DFT results

## InPd$_{2}$Sr$_{2}$ (C2/c, #15)
r2SCAN meta-GGA results
mean atomic volume: 26 Å3/atom
measured: volume 25.54 Å³/atom (diffraction)